Task: estimate the PBEsol+SOC result for a (110) slab of BaSr₂CrF₈ in P-1 (3.5 Å film).
Answer: max. atomic spin moment m_s 3.622 μ_B and largest orbital moment magnitude on any atom 0.044 μ_B

Q: What does PBEsol give for a N substitutional on O (NO) (site 2 of 8) in Ta₂NbSbO₁₀ in Cm (10% N) (remark: doubtful: two programs disagree under PBEsol)?
A: The max. atomic spin moment m_s is 0.514 μ_B.

Experiment gives NiWO4 (P2/c) an ordered moment of 2.25 μB (for Ni, by neutron diffraction, on a single crystal).
Task: estimate the r2SCAN result for nickel tungsten oxide (NiWO₄) in P2₁/c.
Answer: max. atomic spin moment m_s 1.652 μ_B

Task: estimate the HSE06 result for a neutral Na vacancy (next to 2 Cl and 4 H) in Na5HCl4 in I4/mmm (30-atom cell) (remark: doubtful: differences from other cells or methods may come from unequal k-meshes, smearings or other settings).
Answer: max. atomic spin moment m_s 0.379 μ_B

Q: What does HSE12 give for a (100) slab of EuZnSbF in P4/nmm (8.5 Å film)?
A: The max. atomic spin moment m_s is 6.870 μ_B.

Q: What does r2SCAN-L give for OsCl4 in Cmmm?
A: The max. atomic spin moment m_s is 1.333 μ_B.

Task: estimate the WC result for KCrS₂O₈ in P-3.
Answer: max. atomic spin moment m_s 2.701 μ_B

As measured, Gd2Sn2O7 (Fd-3m) has an ordered moment of 6 μB (pyrochlore, for Gd, 0.1 K, powder neutron diffraction).
Task: estimate the GAM result for Gd2Sn2O7 in Fd-3m.
Answer: max. atomic spin moment m_s 6.752 μ_B

Q: What does mBEEF give for Ba substituting for Cs in CsK2CoO2 in I4/mmm (1 in 5)?
A: The max. atomic spin moment m_s is 1.801 μ_B.

Q: What does HSE06 give for a (100) slab of LaCoSb₂ in P4/nmm (6.5 Å film)?
A: The max. atomic spin moment m_s is 2.216 μ_B.

Task: estimate the sX-LDA result for a substitutional Ni dopant (NiGe) in hexagonal-diamond germanium in P6₃/mmc (1 in 48).
Answer: max. atomic spin moment m_s 1.341 μ_B

Task: estimate the HSE06 result for a neutral Bi vacancy (site 2 of 2) in CsRbMg2Bi2 in P4mm (48-atom cell).
Answer: max. atomic spin moment m_s 0.008 μ_B